First-principles data

crystal & symmetry & system & functional & calculated electronic band gap [eV] & experiment \\
\hline
Y$_{2}$BaF$_{8}$ & #12 & - & DD-r²SCANH with spin-orbit coupling & 12.47 & - \\
CaGeP$_{2}$ & #122 & - & HSE06 & 1.44 & - \\
Sr$_{2}$Sb$_{2}$O$_{2}$Se$_{3}$ & #15 & start: r²SCAN & GW (G₀W₀@r²SCAN) & 2.51 & Sr2Sb2O2Se3 (P21/c): optical gap 1.72 eV (at an unstated temperature, by diffuse reflectance, on a powder) \\
RuSi$_{2}$BP$_{5}$ & #1 & - & PBE & 1.42 & - \\